Formula & Space group & Case & Functional & Remark & Result & experiment \\
\hline
AcLa$_3$ & I4/mmm, No. 139 & - & r2SCAN & - & ΔH$_f$ 0.02 eV per atom & - \\
NiPt$_2$ & I4/mmm, No. 139 & - & r2SCAN & - & incompressibility 247 GPa & - \\
Au$_2$O$_3$ & Fdd2, No. 43 & neutral O vacancy defect (VO) & r2SCAN & - & change in total cell magnetization due to one vacancy 0.00 Bohr magnetons & - \\
Au$_8$S$_{16}$Sc$_7$V & C2/m, No. 12 & - & r2SCANh & - & maximum on-site magnetic moment 1.77 Bohr magnetons; net magnetization 0.00 T; energy advantage of parallel spin alignment over the best alternative arrangement -1 meV per magnetic atom & - \\
BeCd$_3$Te$_4$(110) slab & P-43m, No. 215 & - & HSE06, as a correction to r2SCAN+rVV10 & - & ionisation potential at the HSE06 level 5.71 eV; HSE06 electron affinity 3.45 eV & - \\
Hf$_{12}$N$_7$Ti(3-2-12) slab & R-3, No. 148 & - & r2SCAN & - & specific surface energy 2.17 J/m^2 & - \\
spinel Y2CdSe4 & Fd-3m & - & r2SCAN+rVV10 & - & average volume per atom 28.5 Å3/atom & - \\
Mn4Co3 & R-3 & - & r2SCAN & - & maximum on-site magnetic moment 3.44 Bohr magnetons; net magnetization 1.83 T; modulus of the electron spin polarization P(E$_F$) 85 %; energy advantage of parallel spin alignment over the best alternative arrangement -116 meV per magnetic atom & - \\
Sn3Sb4 & R-3m & (0001) surface & RPBE & relaxed again to a volume 9% larger than its try's & energy of adsorption of CO (GGA-RPBE) -0.01 eV; energy of adsorption of COOH (GGA-RPBE) 0.42 eV; ΔE_CO* − ΔE_COOH* calculated with RPBE -0.43 eV & - \\
Sr5Ti5O13 & P-1 & - & r2SCAN & - & maximum on-site magnetic moment 0.38 Bohr magnetons; net magnetization 0.16 T; modulus of the electron spin polarization P(E$_F$) 97 %; energy advantage of parallel spin alignment over the best alternative arrangement 16 meV per magnetic atom & - \\
InScSe$_3$(0001) slab & R3m, No. 160 & - & r2SCAN+rVV10 & may be polar & specific surface energy 0.26 J/m^2 & - \\
Cd2AuGaSe2S2 & Cm & - & HSE06 & - & calculated energy band gap 0.68 eV & - \\
In$_2$Mo$_3$O$_{12}$ & Pbcn, No. 60 & - & HSE06 & - & average volume per atom 18.8 Å3/atom & - \\
C$_4$Ti$_2$V$_3$ & C2/m, No. 12 & - & LDA & - & incompressibility 254 GPa & - \\
LuO$_2$Rb & R-3m, No. 166 & - & r2SCAN & - & average volume per atom 16.2 Å3/atom & volume = 15.98 Å³/atom (diffraction) \\
BiOS$_2$Sb & P4/nmm, No. 129 & - & r2SCAN+D4 & - & magnetic moment 0.00 Bohr magnetons per atom & - \\